Calculated properties

| crystal | space group | system | method | remark | result | experimental value |
|---|---|---|---|---|---|---|
| barium ruthenium zinc germanide BaRuZnGe2 | I-4m2, No. 119 | - | DFT-PBEsol | - | elastic constant C33 61.59 GPa; elastic constant C44 43.65 GPa; Drude plasma energy (mean over directions) 3.687 eV; Drude plasma energy (in the basal plane) 4.252 eV; Drude plasma energy (along c) 2.148 eV; resistivity times mean free path, ρλ (mean over directions) 16.45 10⁻¹⁶ Ω m² | - |
| CF2La2 | P-3m1, No. 164 | - | rMGGAC | - | calculated smallest direct gap 1.178 eV | - |
| Cs3AuBr2 | I4/mmm | - | rev-vdW-DF2 | - | calculated band gap 2.75 eV | - |
| Ge5SSeTe3 | Cm, No. 8 | +2% (001) biaxial strain | DFT (r2SCAN) | - | lowest optical phonon at the zone centre (negative if imaginary) 32.82 cm⁻¹ | - |
| BrINiSe6 | P1, No. 1 | - | r2SCAN+rVV10 | - | density 5.067 g/cm³; mean distance to the nearest neighbour 2.336 Å; lattice constant a 4.373 Å; lattice constant b 7.613 Å; lattice constant c 8.147 Å; mean distance from Br to its nearest neighbour 2.332 Å | - |
| magnesium zirconium oxide MgZrO3 | R-3c, No. 167 | - | DFT-PBEsol | - | elastic constant C44 84.00 GPa; Poisson's ratio (Hill average) 0.301; longitudinal speed of sound in a polycrystal 8.021 km/s; transverse speed of sound in a polycrystal 4.281 km/s; elastic Debye temperature 622.5 K | - |
| ZrS2 | R-3m | -1.5% biaxial strain in the (0001) plane | MACE-MPA-0+D3(BJ) (machine-learned potential) | - | energy relative to the unstrained cell 5.577 meV/atom; mean in-plane stress, positive in tension -2.693 GPa | - |
| AgMgO4Sb | I-4, No. 82 | - | DFT (r2SCAN) | - | lowest optical phonon at the zone centre (negative if imaginary) 56.83 cm⁻¹ | - |
| AgGaSSe | I2_12_12_1, No. 24 | fixed AgInSSe cell | CAM-B3LYP | - | calculated band gap 3.92 eV | AgGaSSe (alloy, I-42d): band gap 2.33 eV (nanostructure, UV-vis absorption edge extrapolation) |
| AgAlSe4Si | I-4, No. 82 | -2% uniaxial strain parallel to [001] | DFT (r2SCAN) | - | energy relative to the unstrained cell 0.780 meV/atom; uniaxial stress, positive in tension -0.484 GPa | - |
| NiSi2 | Pnnm | on the lattice of PtSi2 | DFT-PBEsol | - | calculated band gap 0.00 eV | - |
| intermetallic Sc2Co3Ga | R-3m, No. 166 | - | hybrid DFT (HSE06) | - | volume 13.9 Å³ per atom | - |
| InAl3SbAs3 | P3m1 | - | DFT (r2SCAN) | - | lowest optical phonon at the zone centre (negative if imaginary) 44.47 cm⁻¹ | - |
| zirconium titanium indium carbide ZrTi2InC | P4/mmm, No. 123 | - | N12 | - | formation energy -0.58 eV per atom | - |
| Sr6Sb2AsBr3 | C2/m | - | mTASK | - | calculated band gap 2.78 eV | - |
| copper silicide Cu7Si | Fm-3m, No. 225 | - | DFT (LDA) | - | lowest optical phonon at the zone centre (negative if imaginary) 98.03 cm⁻¹ | - |
| aluminum niobium oxide AlNbO4 | F-43m, No. 216 | - | hybrid DFT (HSE06) | - | volume 23.4 Å³ per atom | - |
| As4BeGe2Mg | I-4, No. 82 | - | PET-OMAD-S (machine-learned potential) | without LO-TO splitting | highest zone-center phonon frequency 486 cm⁻¹ | - |
| sodium lutetium sulfide NaLuS2 | R-3m, No. 166 | ε_biax = +3% in the (0001) plane, all other strains zero | DFT (r2SCAN) | - | mean distance to the nearest neighbour 2.786 Å; shortest distance from S to its first shell of neighbours 2.728 Å; longest distance from S to its first shell of neighbours 2.962 Å | - |
| ZrTeSe4 | C2/m | - | PET-OMat-S+D3(BJ) (machine-learned potential) | - | shear modulus (Hill average) 20.44 GPa; Young's modulus (Hill average) 51.49 GPa; Poisson's ratio (Hill average) 0.260 | - |
| SeSi2TeZr2 | P4mm, No. 99 | - | hybrid DFT (HSE06) | - | formation energy -1.06 eV per atom | - |
| Al5N2P2Sb | R3m, No. 160 | +1.5% uniaxial strain parallel to [11-20] | hybrid DFT (HSE06) | - | calculated band gap 0.00 eV | - |
| CdCu2SSe3Si | Cm, No. 8 | - | EV93 | - | hole mass (harmonic mean over directions) 0.465 m_e | - |
| C4CuGaN4 | P-43m, No. 215 | +0.75% uniaxial strain parallel to [111] | DFT (r2SCAN) | - | volume 19.6 Å³ per atom | - |